With PBE, we obtain for In4GaAs5 (space group Imm2) (remark: without LO-TO splitting) an ω_max(Γ) of 230 cm^-1. Experimentally, In0.8Ga0.2As (alloy, F-43m) has a highest zone-centre phonon of 250 cm⁻¹ (far-infrared reflectivity).
Calculations on PtAuSn8 (space group C222) with PET-MAD-S 1.6 (machine-learned potential) (remark: without LO-TO splitting) yield an ω_max(Γ) of 138 cm^-1.
Calculations on CoAgCu2 (space group P-6m2) with EAM (force field) (remark: without LO-TO splitting) yield an ω_max(Γ) of 264 cm^-1.
With PBE+D3(BJ), we obtain for MoCrO5S (space group Pm) (remark: without LO-TO splitting) an ω_max(Γ) of 1008 cm^-1.